Formula & Symmetry & Case & Theory & Volume [Å³/atom] & measured \\
\hline
Co5Pd & P-3m1 & at 5 GPa & DFT (PBEsol) & 11 & - \\
tetragonal B1 Cu2 Ga1 Se4 & I$\bar{4}$, No. 82 & - & SevenNet-l3i5+D3(BJ) (machine-learned potential) & 19 & - \\
B4 MgSe & - & +0.75% uniaxial strain along [1-100] & DFT (PBEsol) & 26 & - \\
monoclinic Ca1 Ge3 S4 & Pm, No. 6 & -2.4% biaxial strain in the (010) plane & rVV10 & 22 & - \\
Ta2InC & R3m & - & DFT (PBEsol) & 15 & - \\
tetragonal Ca1 Ge2 Pd1 Rh1 & I$\bar{4}$m2, No. 119 & - & HSE06 hybrid DFT & 18 & - \\
AlBN2 & P-4m2 & - & DFT (PBEsol) & 8 & - \\
TaNb3Mo4 & Pmmm & - & DFT (PBEsol) & 16 & - \\
rhombohedral In2 N1 & R$\bar{3}$m, No. 166 & - & r2SCAN+D3(BJ) & 17 & - \\
Zn4GaAl & Pmmm & - & r2SCAN+SOC & 15 & - \\
monoclinic As1 Se2 & P2$_1$, No. 4 & - & r2SCAN+D3(BJ) & 26 & - \\
KBa2InBr6 & R3 & - & r2SCAN meta-GGA & 43 & - \\
BaCaO2 & P63/mmc & - & DFT (PBEsol) & 16 & - \\
cubic Bi1 O1 Sr3 & Pm$\bar{3}$m, No. 221 & - & PET-OMAD-S (machine-learned potential) & 27 & - \\
cubic Cd1 Ni4 Sc1 & F$\bar{4}$3m, No. 216 & +2% uniaxial strain along [001] & r2SCAN meta-GGA & 13 & - \\
orthorhombic Al1 P1 S4 & I222, No. 23 & - & HSE06+D3 & 26 & Al1 P1 S4 (P222): volume = 23.99 Å³/atom (diffraction) \\
A15 V3Ga & Pm-3n & - & MACE-MPA-0 (machine-learned potential) & 14 & - \\
Ta3Mo & Fm-3m & - & LAK & 18 & - \\
ZnSe & Fm-3m & - & PET-OMAD-S (machine-learned potential) & 18 & ZnSe (F-43m): volume = 22.76 Å³/atom (diffraction) \\
orthorhombic In4 Ir1 Rh1 Sr2 & Amm2, No. 38 & - & r2SCAN+rVV10 & 24 & - \\
PtAg3 & Pm-3m & +2% biaxial strain in the (111) plane & DFT (PBEsol) & 16 & - \\
Al4PN2Sb & P-4m2 & - & r2SCAN+SOC & 16 & - \\
orthorhombic C4 Hf1 Ti2 W1 & Pmmm, No. 47 & - & PET-OMat-S (machine-learned potential) & 11 & - \\
CsKZrF6 & P312 & - & r2SCAN+D3(BJ) & 23 & - \\
tetragonal Al1 Li1 Se2 & I$\bar{4}$2d, No. 122 & - & AM05 & 23 & - \\
Zn2AsN3 & Cmc21 & - & r2SCAN+D4 & 11 & - \\
monoclinic Ba4 Bi4 In1 Tl3 & Cm, No. 8 & - & optPBE-vdW & 41 & - \\
orthorhombic Au1 K1 & Cmcm, No. 63 & - & SOGGA11 & 41 & - \\
tetragonal Ge1 Si3 & P$\bar{4}$m2, No. 115 & -1.5% biaxial strain in the (001) plane & r2SCAN meta-GGA & 20 & - \\
cubic Al2 N1 Y6 & Fm$\bar{3}$m, No. 225 & - & optB88-vdW & 24 & - \\
cristobalite-type BPO$_4$ & - & at 12 GPa & DFT-LDA & 9 & BPO4 (I-4) at ambient pressure: volume = 10.38 Å³/atom (diffraction) \\
rhombohedral Al1 Ni1 P1 Se1 & R3m, No. 160 & - & DFT (PBEsol) & 19 & - \\